DFT results

We ran revPBE on hexagonal TiSiC2 [#186] and found that its calculated E_gap is 1.03 eV.
We ran HSE06+D3(BJ) on tetragonal Hg6S5Se [#115] (constrained to the Cd6S5Se lattice) and found that its calculated E_gap is 0.34 eV.
We ran LDA on rhombohedral ordered ZrGe0.5Si0.5O4 [#160] (pressure: 6 GPa) and found that its calculated E_gap is 4.66 eV.
We ran HSE06@PBE on tetragonal TaBiCa2O6 [#87] (pressure: 5 GPa) and found that its calculated E_gap is 3.65 eV.
We ran PBEsol on monoclinic Ni2PtRuGe4 [#6] and found that its calculated E_gap is 0.00 eV.
When trigonal ordered HgS0.5Se0.5 [#156] (uniaxial strain ∥ [0001]: -1%) is calculated with PBE, the calculated E_gap is 0.00 eV.
We ran PBEsol on yttrium hafnate pyrochlore (pressure: 16 GPa) and found that its calculated E_gap is 2.93 eV.
We ran HSE06@PBE on an atomically thin sheet of InBiSnTe4 (-0.75% in-plane biaxial strain) (remark: doubtful: the step to a band edge, which was taken from another method's bands, may not hold here) and found that its calculated E_gap is 0.51 eV.
When trigonal CuAsPCl [#156] (constrained to the CuSbPCl lattice) is calculated with GW (G₀W₀@PBE) (remark: doubtful: the step to a band edge, which was taken from another method's bands, may not hold here), the calculated E_gap is 0.48 eV.
We ran LDA on orthorhombic VNbTi2O8 [#47] (biaxially strained by +2% in the (100) plane) and found that its calculated E_gap is 0.00 eV.
We ran PBE on Mg4SnGeSi2N8 [P1] and found that its calculated E_gap is 2.74 eV.
When tetragonal SrSbP [#129] (+2.4% biaxial (001) strain at constant perpendicular cell length) is calculated with LAK, the calculated E_gap is 0.00 eV.
We ran HSE06@PBE on rhombohedral Ga2InP3 [#146] and found that its calculated E_gap is 1.52 eV.
We ran HSEsol on orthorhombic TaCu2TlS4 [#40] and found that its calculated E_gap is 2.57 eV.
We ran HSE06+D3(BJ) on orthorhombic Al2Ga2NP3 [#42] and found that its calculated E_gap is 1.91 eV.
Experimentally, NiSi (Pnma) has a band gap of 0 eV (metallic, no gap). We ran PW91 on hexagonal nickel monosilicide [#194] (atoms initially in the NiAs-type arrangement) and found that its calculated E_gap is 0.00 eV.
When cubic TaScSn2O6 [#225] is calculated with HSE06, the calculated E_gap is 2.77 eV.
When monoclinic Zn2Na2O3 [#14] is calculated with r2SCAN, the calculated E_gap is 1.57 eV.
When rhombohedral HfSi3O8 [#160] is calculated with HSE06, the calculated E_gap is 6.08 eV.
When NbNO (P21/c) is measured, the band gap is 2.1 eV (film). When monoclinic NbNO [#12] is calculated with LDA, the calculated E_gap is 1.70 eV.
When monoclinic W2AlLiO8 [#3] (biaxially strained by -2.25% in the (100) plane) is calculated with PBE, the calculated E_gap is 3.09 eV.
We ran vdW-DF-cx on orthorhombic Sn4Ni3Au [#51] (constrained to the AuCu3Sn4 lattice) and found that its calculated E_gap is 0.00 eV.
We ran HSE06@PBE on Sn3S5Se [P3m1] (-1.5% uniaxial strain along [0001]) and found that its calculated E_gap is 1.49 eV.
When In8Te3Se3S2 [P3m1] (+2.4% uniaxial strain along [1-100]) is calculated with MS2, the calculated E_gap is 0.28 eV.